Calculated properties

NbFe<sub>2</sub>Al (Fm-3m, No. 225), same cell size and shape as VFe<sub>2</sub>Al
functional: PBE
Hill shear modulus: 167.5 GPa
Hill-averaged Young's modulus: 429.3 GPa
single-crystal elastic constant C11: 548.1 GPa
single-crystal elastic constant C12: 217.3 GPa
single-crystal elastic constant C44: 168.9 GPa
maximum spin magnetic moment on a single atom: 0.000 μ_B

InAuP2 (P-4m2)
functional: PET-OMat-S (machine-learned potential)
Hill shear modulus: 19.07 GPa
Hill-averaged Young's modulus: 51.90 GPa
single-crystal elastic constant C11: 144.9 GPa
single-crystal elastic constant C12: 45.72 GPa
single-crystal elastic constant C13: 52.94 GPa
single-crystal elastic constant C33: 52.29 GPa

In<sub>2</sub>AlP<sub>3</sub> (P3m1, No. 156)
functional: PBEsol
Hill shear modulus: 35.81 GPa
Hill-averaged Young's modulus: 92.20 GPa
single-crystal elastic constant C11: 126.7 GPa
single-crystal elastic constant C12: 48.33 GPa
single-crystal elastic constant C13: 40.67 GPa

Fe<sub>4</sub>PtPdNi<sub>2</sub> (Pmm2, No. 25)
functional: EAM (force field)
Hill shear modulus: 47.26 GPa
Hill-averaged Young's modulus: 128.7 GPa
Poisson's ratio (Voigt–Reuss–Hill average): 0.361
longitudinal sound speed in the polycrystalline material: 4.443 km s⁻¹
speed of sound (shear waves, polycrystal): 2.070 km s⁻¹
θ<sub>D</sub> from the mean sound velocity: 302.4 K

trigonal Te (P3121)
functional: LDA
remark: doubtful
Hill shear modulus: 25.65 GPa
Hill-averaged Young's modulus: 63.68 GPa
single-crystal elastic constant C11: 60.63 GPa
single-crystal elastic constant C12: 15.18 GPa
single-crystal elastic constant C13: 37.61 GPa
single-crystal elastic constant C33: 95.12 GPa
measured: shear modulus 16 GPa (trigonal), Young's modulus 41 GPa, C11 32.57 GPa (single crystal), C12 8.45 GPa (single crystal), C13 25.7 GPa (single crystal), C33 72.2 GPa (single crystal, 295 K, sound velocity)

AlNbCSi (R3m, No. 160)
functional: SevenNet-l3i5 (machine-learned potential)
remark: doubtful: it relaxed to a cell whose proportions differ from the given one's by over 8%
Hill shear modulus: 52.87 GPa
Hill-averaged Young's modulus: 144.1 GPa
single-crystal elastic constant C11: 243.6 GPa
single-crystal elastic constant C12: 124.4 GPa
single-crystal elastic constant C13: 134.6 GPa
single-crystal elastic constant C33: 321.6 GPa

rocksalt RbCl
functional: PBE+D3
Hill shear modulus: 7.20 GPa
Hill-averaged Young's modulus: 18.21 GPa
single-crystal elastic constant C11: 30.01 GPa
single-crystal elastic constant C12: 4.36 GPa
single-crystal elastic constant C44: 4.79 GPa
measured: shear modulus 7.75 GPa (rock salt, 298 K, Hill average of single-crystal elastic constants, ultrasonic pulse), Young's modulus 19.73 GPa (NaCl structure, polycrystal, 298 K, Voigt-Reuss-Hill average of single-crystal constants, from single-crystal elastic constants), C11 36.4 GPa (rocksalt), C12 6.2 GPa (cubic, 298 K), C44 4.7 GPa (cubic, 298 K)

YIn<sub>2</sub>N<sub>3</sub> (P-3m1, No. 164)
functional: PET-MAD-S 1.6 (machine-learned potential)
Hill shear modulus: 95.76 GPa
Hill-averaged Young's modulus: 241.2 GPa
single-crystal elastic constant C11: 322.3 GPa
single-crystal elastic constant C12: 103.9 GPa
single-crystal elastic constant C13: 82.72 GPa
single-crystal elastic constant C33: 322.2 GPa

HfZr<sub>2</sub>SiO<sub>8</sub> (C222, No. 21)
functional: SevenNet-0 (machine-learned potential)
Hill shear modulus: 48.84 GPa
Hill-averaged Young's modulus: 134.7 GPa
Poisson's ratio (Voigt–Reuss–Hill average): 0.379
longitudinal sound speed in the polycrystalline material: 6.780 km s⁻¹
speed of sound (shear waves, polycrystal): 2.994 km s⁻¹
θ<sub>D</sub> from the mean sound velocity: 426.5 K

wurtzite MgSe (P6<sub>3</sub>mc, No. 186)
functional: vdW-DF-cx
Hill shear modulus: 14.20 GPa
Hill-averaged Young's modulus: 38.58 GPa
single-crystal elastic constant C11: 65.89 GPa
single-crystal elastic constant C12: 39.49 GPa
single-crystal elastic constant C13: 33.35 GPa

Hf<sub>3</sub>CN<sub>2</sub> (P-3m1, No. 164)
functional: MACE-MPA-0 (machine-learned potential)
Hill shear modulus: 163.8 GPa
Hill-averaged Young's modulus: 409.3 GPa
single-crystal elastic constant C11: 496.6 GPa
single-crystal elastic constant C12: 168.4 GPa
single-crystal elastic constant C13: 166.7 GPa
single-crystal elastic constant C33: 455.2 GPa

Cu2O (Pn-3m)
functional: PBE+D3(BJ)
Hill shear modulus: 5.15 GPa
Hill-averaged Young's modulus: 15.25 GPa
single-crystal elastic constant C11: 131.6 GPa
single-crystal elastic constant C12: 116.9 GPa
single-crystal elastic constant C44: 4.05 GPa
measured: shear modulus 10.35 GPa (Cu2O type, Hill average from single-crystal elastic constants, ultrasonic pulse), Young's modulus 30.12 GPa, C11 116.5 GPa (pulse-echo), C12 105 GPa (cuprite, simple cubic, quoted earlier experiment), C44 13.6 GPa (cuprite, 293 K)